Computed values

With an estimate of Ce³⁺'s light (PBEsol ΔSCF and a learned potential's force constants), we obtain for NaYSiO$_{4}$ (sodium yttrium orthosilicate) in Pnma a predicted Stokes shift ΔS of the Ce³⁺ activator of 0.30 eV and an estimated FWHM of each of the two Ce³⁺ emission bands at 300 K of 232 meV. Calculations on Lu$_{6}$Zr$_{26}$C$_{31}$ in Pm$\bar{3}$m with DFT-r2SCAN yield a V/N of 14 Å³ per atom. With r2SCAN+rVV10, we obtain for Na$_{6}$AlB$_{26}$N$_{26}$H$_{6}$(BH$_{4}$)$_{3}$ in P3 a formation energy per atom of -1.0 eV/atom. Calculations on CsRhGe in P4/nmm with DFT-r2SCAN yield a V/N of 37 Å³ per atom. With DFT-r2SCAN, we obtain for BiBO$_{3}$ (bismuth orthoborate) in P2$_{1}$3 a formation energy per atom of -1.9 eV/atom. With DFT-r2SCAN, we obtain for Sc$_{5}$Rh$_{2}$(30$\bar{1}$) surface in C2/c a surface energy of 1.4 J/m^2. Calculations on Nb$_{3}$V$_{2}$Ge$_{3}$C(11$\bar{2}$2) surface in P6$_{3}$/mcm with r2SCAN+rVV10 yield a work function φ of 4.3 eV. With r2SCAN+rVV10, we obtain for Ba2InBi2F in P42/mcm (remark: with spin-orbit coupling) a signed distance to the hull of all other phases (positive above) of 32 meV/atom.